Simulation summary

## In2GaAsSb2 (C2/m, monoclinic), C2 order with 50% unlike pairs
vdW-DF-cx results
formation enthalpy: -0.01 eV per atom

## ordered TiGa0.25Al0.75 (Cmmm, orthorhombic)
DFT (r2SCAN) results
lattice parameter a: 5.607 Å
length of lattice vector b: 11.22 Å
lattice constant c: 4.039 Å
density ρ: 4.470 g/cm^3
mean nearest-neighbour distance: 2.801 Å

## In3AsSb2 (I-4m2, tetragonal)
DFT-LDA results
lattice parameter a: 4.478 Å
lattice constant c: 18.89 Å
density ρ: 5.812 g/cm^3
mean nearest-neighbour distance: 2.718 Å

## La2Co2O3Se2 (I4/mmm, tetragonal), spins ferromagnetic
hybrid DFT (HSE06) results
maximum local spin moment: 2.599 μB
lab value: La2Co2O3Se2 (I4/mmm): ordered moment = 3.29 μB (for Co, neutron powder diffraction)

## HfZr2O6 (P-3m1)
DFT (PBE) results
lattice parameter a: 3.612 Å
lattice constant c: 8.850 Å
density ρ: 7.589 g/cm^3
mean nearest-neighbour distance: 2.207 Å
shortest Zr nearest-neighbour distance: 2.213 Å
longest Zr bond length in the first coordination shell: 2.222 Å

## intermetallic Ni7Ru (Im-3m, cubic)
DFT (PBE) results
net magnetization: 0.53 μ_B/atom

## SbGa3AlP5 (R3m, rhombohedral)
DFT (PBEsol) results
mean atomic volume: 21.8 A^3/atom

## Bi3Sb5 (bismuth antimonide) (R3m, rhombohedral), -0.75% biaxial strain in the (0001) plane
MACE-MPA-0+D3(BJ) (machine-learned potential) results
mean atomic volume: 31.7 A^3/atom

## intermetallic IrCoCu4Al6 (P2/m, monoclinic)
DFT-LDA results
mean atomic volume: 13.2 A^3/atom

## In2TeSe (R3m)
PBE0 results
computed Eg (direct): 1.223 eV

## intermetallic ThCu2Sn2 (P4/nmm, tetragonal), -1% biaxial strain in the (001) plane
DFT (PBEsol) results
N(E) within ~0.2 eV of EF: 0.270 states/eV per atom
energy difference ΔE with respect to the unstrained lattice: 1.495 meV atom⁻¹
mean in-plane stress σ∥ (positive = tensile): -1.359 GPa

## MnWF6 (manganese tungsten fluoride) (R-3, rhombohedral), +1.6% biaxial strain in the (0001) plane
DFT (PBE) results
computed E_gap: 0.00 eV